Volume: calculated and measured

CaFe2O4-type CaV2O4. Experiment gives 10.54 Å³/atom (diffraction). Calculations give 10.5 Å³/atom with r²SCAN, 10.24 Å³/atom with PBEsol and 11.11 Å³/atom with PBE+U.

C12H20N14Ni (P-1). Measurements give 8.87 Å³/atom (173 K, diffraction). Calculations give 8.32 Å³/atom with r2SCAN+rVV10.

SrAgAs (P63/mmc). Measurements give 24.55 Å³/atom (diffraction). Calculations give 25.53 Å³/atom with PBE, 24.96 Å³/atom with PBE0 and 24.07 Å³/atom with PBEsol.

elpasolite Rb2KScF6. In the lab it is 18.34 Å³/atom (300 K, diffraction). Calculations give 19.35 Å³/atom with PBE, 18.34 Å³/atom with WC and 18.36 Å³/atom with r²SCAN.

CeCo2Si2 (I4/mmm). In the lab it is 15.34 Å³/atom (diffraction). Calculations give 15.25 Å³/atom with r²SCAN, 14.65 Å³/atom with PBEsol and 14.81 Å³/atom with r2SCAN+rVV10.

Pb2RhF7 (P21/c). Experiment gives 14.57 Å³/atom (diffraction). Calculations give 14.6 Å³/atom with r²SCAN.

C6H5Cl2NO (P21/c). In the lab it is 11.86 Å³/atom (120 K, diffraction). Calculations give 11.52 Å³/atom with r2SCAN+rVV10.

LuIn3 (Pm-3m). Measurements give 23.59 Å³/atom (diffraction). Calculations give 24.53 Å³/atom with PBE, 23.73 Å³/atom with r²SCAN and 22.09 Å³/atom with LDA.